Calculated properties

Q: What does DFT-LDA give for Pt3Hg (space group Pm-3m) (+0.8% biaxial strain in the (111) plane)?
A: The mean density of states in a window of roughly ±0.2 eV centred on E<sub>F</sub> is 0.940 states/eV per atom, the average band velocity magnitude at E<sub>F</sub> is 4.040 10⁵ m/s, the ΔE vs. the undeformed cell is 1.550 meV/atom and the average of the two in-plane principal stresses (tension taken as positive) is 2.125 GPa.

Q: What does DFT (PBEsol) give for RuPd2NiGe2 (space group P-4m2) (-0.5% biaxial strain in the (001) plane)?
A: The mean density of states in a window of roughly ±0.2 eV centred on E<sub>F</sub> is 0.755 states/eV per atom, the ΔE vs. the undeformed cell is 0.464 meV/atom and the average of the two in-plane principal stresses (tension taken as positive) is -1.037 GPa.

As measured, FePd (P4/mmm) has an ordered moment of 3.01 μB (for Fe, extrapolated from room temperature to 0 K, by neutron diffraction).
Task: estimate the DFT (PBE) result for L10 iron palladium (space group #123).
Answer: mean density of states in a window of roughly ±0.2 eV centred on E<sub>F</sub> 0.621 states/eV per atom, average band velocity magnitude at E<sub>F</sub> 4.823 10⁵ m/s, spin polarization near the Fermi level -57.23 % and maximum local spin moment 2.872 μB

Q: What does DFT (PBE) give for Zn<sub>2</sub>As<sub>3</sub>I (space group #15) (-0.75% uniaxial strain along [010])?
A: The longest As bond length in the first coordination shell is 2.561 Å and the avg. transverse strain ε<sub>T</sub> is 0.211 %.